Mg2Ni3Ge (P63/mmc)
functional: r2SCAN+rVV10
total magnetic moment per atom: 0.0 μB per atom

phenacite (Be2SiO4)
functional: r²SCAN
total magnetic moment per atom: 0.0 μB per atom

chalcopyrite ZnGeP2, temperature: 300
functional: r²SCAN
phonon thermal conductivity κph in the direction where it is highest, from the Boltzmann equation with r2SCAN at 300 K: 41.47 W m-1 K-1
direction-averaged phonon thermal conductivity of the isotopically pure crystal at 300 K from the Boltzmann transport equation with r2SCAN: 45.01 W m-1 K-1
relative weight of four-phonon processes in the scattering of heat-conducting phonons at 300 K (r2SCAN Boltzmann transport): 8.7 %
mean free path above which phonons carry half of the heat at 300 K (Boltzmann transport, r²SCAN): 503.2 nm
lattice thermal conductivity along the a axis at 300 K from the Boltzmann transport equation with r2SCAN: 41.38 W m-1 K-1
b-axis lattice thermal conductivity at 300 K from the Boltzmann transport equation with r2SCAN: 41.38 W m-1 K-1
expt.: thermal conductivity = 35 W/(m K) (single crystal, in the basal plane)

KHg2AlTe4 (P3121)
functional: HSE
calculated lowest direct bandgap: 1.83 eV

rhombohedral SrPbHg6Ti8O24 (R3)
functional: r2SCAN with the gap of HSE06, with independent particles
Im(ñ) of the film at 633 nm: 0.00
film n at 633 nm: 2.51

BeB2C2 (Pbcn)
functional: r²SCAN
K0: 158 GPa

tetragonal SrOs2Si2 (I4/mmm)
functional: Meep, on r2SCAN
dense-line contrast of the mask: 95.9 %
mask-induced best-focus difference between two pitches: 6.3 nm

orthorhombic FeSn2SbO8 (Cmmm)
functional: r2SCAN+U
calculated E_gap: 2.2 eV

orthorhombic MgSnAs8 (C2221)
functional: HSE
calculated E_gap: 0.0 eV

tetragonal InGa4N5 (I-4), temperature: 300
functional: Boltzmann equation in r2SCAN
isotropic average of the lattice thermal conductivity at 300 K at the r2SCAN level: 80.8 W m-1 K-1
lattice thermal conductivity along the least conductive direction at 300 K (BTE, r2SCAN): 79.43 W m-1 K-1
ratio of κL in the most conductive direction to that in the least conductive at 300 K (Boltzmann transport, r²SCAN): 1.03
mean phonon Γ/ω at 300 K (r2SCAN BTE): 0.21 %
fractional contribution of intermode tunnelling to κph at T = 300 K from the phonon Boltzmann equation in r2SCAN: 0.13 %
expt.: InGa4N5 (alloy, P63mc): thermal conductivity = 4.7 W/(m K) (film, doped, 125 nm, along c, 295 K, time-domain thermoreflectance)

triclinic K4ZnSeS2 (P-1), (1 -1 1) surface
functional: r²SCAN
surface energy: 0.3 J/m²

orthorhombic Ag2PdPtS4 (Cmmm)
functional: r²SCAN
cell volume per atom: 20 Å³ per atom

monoclinic Ba2La2Nd2Mg3HfTa2O18 (P21/c)
functional: r²SCAN
Raman shift of the strongest line above 50 cm⁻¹: 779 1/cm
Raman scattering efficiency of the strongest peak above 50 cm⁻¹: 78.1 10⁻⁹ per cm and steradian
total Raman scattering efficiency above 50 cm⁻¹ (excluding LO modes): 556.5 10⁻⁹ per cm and steradian
fraction of the total integrated Raman intensity in the strongest peak: 14 %
frequency of the highest optical mode at q = 0 neglecting LO–TO splitting: 779 1/cm

K2HfReO6 (Fm-3m), (211) surface
functional: r2SCAN+rVV10
surface energy: 1.6 J/m²

CaPt3O6 (C2/m)
functional: r²SCAN
calculated E_gap: 0.7 eV

TiAuTl (F-43m)
functional: r²SCAN
rigidity modulus: 35 GPa
elastic modulus: 94 GPa